First-principles data

PBEsol run on InScO3 [R3c, no. 161] finished: effective mass of electrons = 0.39 mₑ
PBE+D3(BJ) run on Al4Te2SeS [P3m1, no. 156], +1.6% equibiaxial strain in (0001) finished: atomic volume = 27.1 Å³ per atom
PBE run on SnSeS, two-dimensional structure (remark: doubtful) finished: E_vac − E_VBM = 6.40 eV
GLLB-SC run on Si3GeO8 [Pmmm, no. 47], +1.5% uniaxial strain parallel to [100] finished: computed lowest direct band-gap energy E_dir = 6.422 eV
LDA run on Ga2TeSe [P-6m2, no. 187], under 8 GPa (remark: without LO-TO splitting) finished: highest phonon wavenumber at q = 0 (without LO–TO splitting) = 338 cm⁻¹
HSE06+D3(BJ) run on CdSnO3 [R32], on the lattice of ZnSnO3 finished: computed lowest direct band-gap energy E_dir = 2.742 eV; vs measured: unstrained CdSnO3 (Pnma): band gap 3.0 eV (powder)
PBE run on CsSrAl7Ge [P4mm, no. 99] finished: atomic volume = 23.6 Å³ per atom
PBE run on Ga3AlP4 [Pmm2, no. 25], -3% uniaxial strain parallel to [001] finished: first-shell Al bond distance (max.) = 2.372 Å, avg. transverse strain ε_T = 0.952 %
PBEsol run on Ru3Rh [P-6m2] finished: average DOS within approximately ±0.2 eV of the Fermi level = 0.842 states/eV per atom, average Fermi velocity = 5.473 10⁵ m/s, Voigt–Reuss–Hill shear modulus = 187.0 GPa, VRH Young's modulus = 472.8 GPa, elastic stiffness coefficient c11 = 598.9 GPa, elastic stiffness coefficient c12 = 202.6 GPa
PBEsol run on TiSiN2O [Cc], -1% uniaxial strain along [001] finished: atomic volume = 14.0 Å³ per atom
r2SCAN+D3(BJ)-ATM run on HfTi3O8 [C222, no. 21] finished: effective mass of electrons = 0.73 mₑ
LDA run on Na2AgBi3S6 [C2/m, no. 12], +1% equibiaxial strain in (001) finished: effective mass of electrons = 0.21 mₑ
PBE run on rutile GeO2 [P42/mnm], -3% uniaxial strain along [001] (remark: doubtful) finished: computed energy gap = 1.73 eV; vs measured: unstrained GeO2 (rutile, P42/mnm): band gap 4.68 eV
PBE+U run on Rb3K3MnO4 [P63mc, no. 186] finished: net magnetization = 0.00 μB/atom
WC run on HfZr2SiO8 [I-4, no. 82] (remark: doubtful: it includes the strain energy of another functional's geometry) finished: formation energy = -3.42 eV/atom
PBEsol run on Sr2ZrHfO6 [P4/mcc] finished: computed energy gap = 3.84 eV
r2SCAN+rVV10 run on CuFeHf2O6 [R3, no. 146] finished: computed energy gap = 0.24 eV
HSE06@PBE run on SnSb2S2Te2, sheet, -0.5% biaxial strain in its plane finished: computed energy gap = 0.57 eV
PBEsol run on BaSnGe3O9 [P-6c2], at 16 GPa finished: a = 6.601 Å, unit-cell edge length c = 10.05 Å, mass per unit volume = 5.410 g/cm³, mean nearest-neighbour distance = 1.795 Å, shortest center-to-vertex distance in the Ba coordination polyhedron = 2.596 Å, first-shell Ba bond distance (max.) = 2.596 Å; vs measured: BaSnGe3O9 (P-6c2) at ambient pressure: a = 6.894, c = 10.233 Å (diffraction)
PBEsol run on Ba2SrTi3O9 [Amm2], -2.4% biaxial strain in the (001) plane finished: a = 3.841 Å, unit-cell parameter b = 5.484 Å, unit-cell edge length c = 17.15 Å, mass per unit volume = 5.976 g/cm³, mean nearest-neighbour distance = 2.051 Å, shortest center-to-vertex distance in the Sr coordination polyhedron = 2.663 Å
PBEsol run on HfZr2N3 [I4/mmm, no. 139], +1% equibiaxial strain in (100) finished: atomic volume = 11.8 Å³ per atom
r2SCAN run on NbTiSi4 [F222] finished: average DOS within approximately ±0.2 eV of the Fermi level = 0.246 states/eV per atom
PBEsol run on ZrSe2, two-dimensional structure finished: computed lowest direct band-gap energy E_dir = 1.054 eV
LDA run on Cu2NiSn [Fm-3m, no. 225] finished: atomic volume = 13.0 Å³ per atom; vs measured: volume 13.26 Å³/atom (diffraction)